DFT results

Compound; Space group; System; Method; K0 [GPa]; experiment
MoTi; Pmmn; -; r2SCAN meta-GGA; 175; -
sulfur; Pm-3m; -; DFT (PBEsol); 98; S (Fddd): bulk modulus 7.8 GPa (298 K)
CdHgMgSe3; C222_1; -; r2SCAN meta-GGA; 50; -
CdPb2SnTe4; C2/m; -; SevenNet-l3i5 (machine-learned potential); 39; -
Cr2Ti3; R-3m; -; MACE-MPA-0 (machine-learned potential); 132; -
Ir9MoV2; P4/mmm; -; SevenNet-0 (machine-learned potential); 307; -
Sc3AsS3; P21/m; -; DFT (PBEsol); 81; -
ZrTiGe2Se2; P4mm; -; r2SCAN meta-GGA; 110; -
Ge2Hf2V; P4/mbm; -; r2SCAN meta-GGA; 157; -
VIr4Ge3; I4/mmm; -; PET-OMat-S (machine-learned potential); 187; -
Ge2RuTa2; P4/mbm; on the lattice of Hf2RuGe2; PET-OMat-S (machine-learned potential); 138; -
Fe5Sn; P4/mmm; -; r2SCAN meta-GGA; 128; -
hafnium silicon selenide; P4/nmm; -; DFT (PBEsol); 127; -
Hg4STe3; P-43m; -; DFT (PBEsol); 45; -
S3ScSi; P-31m; -; r²SCAN+D3(BJ); 35; -
TiMo5Al2; P-4m2; -; HSE06 hybrid DFT; 225; -
Be2Cd3SSe4; Imm2; -; DFT (PBEsol); 61; -
GaNNb3; Cmcm; -; DFT (PBEsol); 222; -
Bi2La; Pnma; -; SevenNet-l3i5 (machine-learned potential); 51; -
TiB; Pnma; -; DFT (PBEsol); 219; -
AgPd4Sn; F-43m; -; DFT (PBEsol); 146; -
As2Bi4O3; P-3m1; -; SevenNet-l3i5+D3(BJ) (machine-learned potential); 79; -
NiSi; P4/mmm; -; CHGNet 0.3.0 (machine-learned potential); 173; NiSi (Pnma): bulk modulus 165 GPa (powder, 300 K, synchrotron X-ray diffraction in a diamond anvil cell)
GaMg7; P-6m2; -; DFT (PBEsol); 40; -